Computed values

| Compound | Symmetry | Functional | Result | expt. |
|---|---|---|---|---|
| NaCaB5O6(OH)6·5H2O | P-1 | BLYP | isotropic shear modulus 15.4 GPa; tensile modulus (isotropic) 38.7 GPa; aggregate Poisson's ratio 0.257; c11 61.5 GPa; c12 10.6 GPa; c13 10.5 GPa | - |
| gamma-Ni₃₁Si₁₂ | - | r2SCAN+rVV10 | isotropic shear modulus 77.9 GPa; tensile modulus (isotropic) 210 GPa; aggregate Poisson's ratio 0.348; c11 350 GPa; c12 187 GPa; c13 163 GPa | Ni31Si12 (P321): Young's modulus 177 GPa (average for polycrystalline thin film) |
| β′-ZnCu | - | revPBE+D3 | isotropic shear modulus 44.1 GPa; tensile modulus (isotropic) 120 GPa; aggregate Poisson's ratio 0.362; c11 154 GPa; c12 140 GPa; c13 140 GPa | shear modulus 36.9 GPa (298 K, Hill average of single-crystal elastic constants, ultrasonic), Poisson's ratio 0.356 (298 K, adiabatic, Hill average of single-crystal elastic constants, ultrasonic), C11 129.1 GPa (bcc, single crystal, ordered), C12 109.7 GPa (experiment); ZnCu (bcc): Young's modulus 98.067 GPa (polycrystal) |
| zinc-blende ZnS | F-43m, No. 216 | optB88-vdW | isotropic shear modulus 32.5 GPa; tensile modulus (isotropic) 84.7 GPa; aggregate Poisson's ratio 0.303; c11 97.9 GPa; c12 58.5 GPa; c13 58.5 GPa | shear modulus 33 GPa (cubic, 293 K, polycrystal average from single-crystal data), Young's modulus 74.5 GPa (Cleartran), Poisson's ratio 0.28 (multispectral grade), C11 104.62 GPa (cubic, single crystal, 298 K, constant E), C12 65 GPa (sphalerite, single crystal, 298 K) |
| MgCaSi₂O₆ diopside | - | optB88-vdW | isotropic shear modulus 70.3 GPa; tensile modulus (isotropic) 175 GPa; aggregate Poisson's ratio 0.242; c11 210 GPa; c12 74.3 GPa; c13 58.5 GPa | shear modulus 67 GPa (clinopyroxene, 298 K), Young's modulus 165 GPa (diopside, polycrystal, quasi-isotropic average), Poisson's ratio 0.26 (diopside, isotropic mean value for mineral) |
| zinc-blende BP | - | r2SCAN0 | isotropic shear modulus 182 GPa; tensile modulus (isotropic) 408 GPa; aggregate Poisson's ratio 0.118; c11 379 GPa; c12 77.4 GPa; c13 77.4 GPa | shear modulus 136 GPa, Young's modulus 324 GPa, Poisson's ratio 0.19, C11 315 GPa (293 K), C12 83 GPa (single crystal, picosecond interferometry at room temperature) |
| ZrSiS | P4/nmm, No. 129 | DFT (PBEsol) | isotropic shear modulus 97.1 GPa; tensile modulus (isotropic) 237 GPa; aggregate Poisson's ratio 0.220; c11 273 GPa; c12 83.5 GPa; c13 82.5 GPa | - |
| CsCl-type CdTm | Pm-3m, No. 221 | vdW-DF-cx | isotropic shear modulus 30.8 GPa; tensile modulus (isotropic) 80.5 GPa; aggregate Poisson's ratio 0.306; c11 88.6 GPa; c12 59.3 GPa; c13 59.3 GPa | - |
| NaBH4 | P42/nmc | RPBE | isotropic shear modulus 6.70 GPa; tensile modulus (isotropic) 17.5 GPa; aggregate Poisson's ratio 0.305 | - |
| zinc-blende BeTe | - | BEEF-vdW | isotropic shear modulus 40.3 GPa; tensile modulus (isotropic) 97.7 GPa; aggregate Poisson's ratio 0.212; c11 97.2 GPa; c12 36.3 GPa; c13 36.3 GPa | BeTe (F-43m): C11 89 GPa (film, Raman frequencies of folded acoustic phonons) |
| sperrylite (PtAs₂) | - | r2SCANh | isotropic shear modulus 106 GPa; tensile modulus (isotropic) 261 GPa; aggregate Poisson's ratio 0.229; c11 352 GPa; c12 64.6 GPa; c13 64.6 GPa | - |
| wurtzite CdS | - | BEEF-vdW | isotropic shear modulus 16.2 GPa; tensile modulus (isotropic) 43.8 GPa; aggregate Poisson's ratio 0.354; c11 72.7 GPa; c12 41.5 GPa; c13 34.8 GPa | shear modulus 15 GPa (hexagonal, polycrystal, 293 K), Young's modulus 42 GPa, Poisson's ratio 0.364 (isotropic average of measured elastic constants), C11 90.7 GPa, C12 54 GPa (greenockite, single crystal, 298 K), C13 47.9 GPa |
| MgFe2O4 | Imma | LAK | isotropic shear modulus 85.5 GPa; tensile modulus (isotropic) 222 GPa; aggregate Poisson's ratio 0.295 | MgFe2O4 (alloy, Fd-3m): shear modulus 80.1 GPa (ultrasonics at 300 MPa) |
| AlTi₂C MAX phase | P6₃/mmc, No. 194 | DFT (r2SCAN) | isotropic shear modulus 124 GPa; tensile modulus (isotropic) 290 GPa; aggregate Poisson's ratio 0.174; c11 326 GPa; c12 66.8 GPa; c13 63.6 GPa | shear modulus 118 GPa (polycrystal, ultrasonic speeds of sound), Young's modulus 277.6 GPa (polycrystal, 298 K, resonant ultrasound spectroscopy), Poisson's ratio 0.169 (300 K, resonant ultrasound spectroscopy) |
| CeOs4P12 | Im-3 | DFT (r2SCAN) | isotropic shear modulus 133 GPa; tensile modulus (isotropic) 323 GPa; aggregate Poisson's ratio 0.216; c11 371 GPa; c12 98.0 GPa; c13 98.0 GPa | - |
| pyrite FeS₂ | Pa-3, No. 205 | revPBE+D3 | isotropic shear modulus 154 GPa; tensile modulus (isotropic) 357 GPa; aggregate Poisson's ratio 0.161; c11 454 GPa; c12 36.7 GPa; c13 36.7 GPa | shear modulus 132.5 GPa (pyrite, isotropic polycrystalline average), Young's modulus 286.8 GPa (pyrite, 298 K, average value), Poisson's ratio 0.16 (295 K, Voigt-Reuss-Hill average of measured elastic constants), C11 381.8 GPa (pyrite, single crystal, 298 K), C12 31 GPa (single crystal, 300 K) |
| rock-salt YbSe | Fm-3m | revPBE+D3 | isotropic shear modulus 45.1 GPa; tensile modulus (isotropic) 107 GPa; aggregate Poisson's ratio 0.188; c11 168 GPa; c12 2.2 GPa; c13 2.2 GPa | - |
| W | - | DFT (r2SCAN) | isotropic shear modulus 163 GPa; tensile modulus (isotropic) 419 GPa; aggregate Poisson's ratio 0.285; c11 561 GPa; c12 207 GPa; c13 207 GPa | shear modulus 160 GPa (bcc, polycrystal), Young's modulus 406 GPa (bcc, 298 K), Poisson's ratio 0.28 (polycrystal, 295 K), C11 533 GPa (bcc), C12 198 GPa (bcc) |
| CuRb₂Cl₄ | Cmce, No. 64 | vdW-DF-cx | isotropic shear modulus 8.14 GPa; tensile modulus (isotropic) 20.9 GPa; aggregate Poisson's ratio 0.281; c11 41.5 GPa; c12 11.2 GPa; c13 11.0 GPa | - |
| ErPdBi | F-43m | revPBE+D3 | isotropic shear modulus 43.6 GPa; tensile modulus (isotropic) 113 GPa; aggregate Poisson's ratio 0.296; c11 146 GPa; c12 64.9 GPa; c13 64.9 GPa | Young's modulus 110 GPa (half-Heusler, polycrystal, spark plasma sintered, PEM) |
| cubic SrTiO3 | Pm-3m | DFT (PBEsol) | isotropic shear modulus 118 GPa; tensile modulus (isotropic) 292 GPa; aggregate Poisson's ratio 0.239; c11 350 GPa; c12 104 GPa; c13 104 GPa | shear modulus 117 GPa (cubic perovskite), Young's modulus 285 GPa, Poisson's ratio 0.236, C11 318.1 GPa (cubic, single crystal), C12 102.5 GPa (single crystal, 293 K, ultrasonic) |
| spinel V₂FeO₄ | - | rev-vdW-DF2 | isotropic shear modulus 43.6 GPa; tensile modulus (isotropic) 121 GPa; aggregate Poisson's ratio 0.393; c11 234 GPa; c12 167 GPa; c13 167 GPa | - |
| beta-HfB₂O₅ | - | DFT (PBE) | isotropic shear modulus 133 GPa; tensile modulus (isotropic) 332 GPa; aggregate Poisson's ratio 0.246; c11 382 GPa; c12 132 GPa; c13 98.4 GPa | - |
| terbium iron garnet (Fe₅Tb₃O₁₂) | - | r2SCANh | isotropic shear modulus 80.1 GPa; tensile modulus (isotropic) 208 GPa; aggregate Poisson's ratio 0.300; c11 283 GPa; c12 118 GPa; c13 118 GPa | - |
| SnHf₂C MAX phase | P6₃/mmc, No. 194 | vdW-DF-cx | isotropic shear modulus 92.7 GPa; tensile modulus (isotropic) 231 GPa; aggregate Poisson's ratio 0.245; c11 258 GPa; c12 69.4 GPa; c13 112 GPa | Young's modulus 237 GPa |
| B2 NiAl | Pm-3m | DFT (PBE) | isotropic shear modulus 72.4 GPa; tensile modulus (isotropic) 189 GPa; aggregate Poisson's ratio 0.304; c11 208 GPa; c12 137 GPa; c13 137 GPa | shear modulus 76 GPa, Young's modulus 206 GPa (B2), Poisson's ratio 0.313 (298 K), C11 199 GPa, C12 143 GPa (B2, single crystal, 298 K) |
| CuYb₂BaO₅ | Pnma, No. 62 | DFT (PBEsol) | isotropic shear modulus 64.1 GPa; tensile modulus (isotropic) 164 GPa; aggregate Poisson's ratio 0.280; c11 224 GPa; c12 79.6 GPa; c13 84.9 GPa | - |
| SmAlO3 | Pnma | RPBE | isotropic shear modulus 104 GPa; tensile modulus (isotropic) 258 GPa; aggregate Poisson's ratio 0.244; c11 253 GPa; c12 104 GPa; c13 95.8 GPa | shear modulus 123 GPa (perovskite, isotropic aggregate value) |
| Ge | - | r2SCAN+D3 | isotropic shear modulus 56.2 GPa; tensile modulus (isotropic) 134 GPa; aggregate Poisson's ratio 0.196; c11 129 GPa; c12 45.9 GPa; c13 45.9 GPa | shear modulus 52 GPa (300 K, sqrt(C44(C11-C12)/2) from single-crystal constants), Young's modulus 138 GPa, Poisson's ratio 0.278 (close to -s12/s11, cube-axis value), C11 129 GPa (single crystal, 300 K), C12 48 GPa (diamond) |
| bixbyite Lu₂O₃ | - | revPBE | isotropic shear modulus 67.6 GPa; tensile modulus (isotropic) 175 GPa; aggregate Poisson's ratio 0.292; c11 219 GPa; c12 100 GPa; c13 100 GPa | shear modulus 69.31 GPa (Mn2O3 type, polycrystal, 293 K, 96% dense, resonance), Young's modulus 204 GPa (powder, sonic resonance), Poisson's ratio 0.287 (polycrystal, 95.7% dense, 293 K, sonic resonance) |
| alpha-spodumene (AlLiSi₂O₆) | - | HSEsol | isotropic shear modulus 85.6 GPa; tensile modulus (isotropic) 216 GPa; aggregate Poisson's ratio 0.260; c11 231 GPa; c12 102 GPa; c13 109 GPa | shear modulus 72 GPa (spodumene, single crystal, 298 K, isotropic aggregate value), Poisson's ratio 0.26 (spodumene, isotropic Voigt-Reuss-Hill average from single-crystal elastic constants); AlLiSi2O6 (keatite type, P41212): Young's modulus 118 GPa (ceramic) |
| NaClO₃ | P2₁3, No. 198 | MS2 | isotropic shear modulus 14.9 GPa; tensile modulus (isotropic) 38.3 GPa; aggregate Poisson's ratio 0.280; c11 53.4 GPa; c12 16.7 GPa; c13 16.7 GPa | shear modulus 13.56 GPa (cubic, 298 K, Hill average of single-crystal constants, resonance), Poisson's ratio 0.271 (cubic, 298 K, Hill average of single-crystal constants, ultrasonic pulse), C11 49.9 GPa (single crystal, 293 K, ultrasonic), C12 14.2 GPa (cubic, single crystal, 298 K) |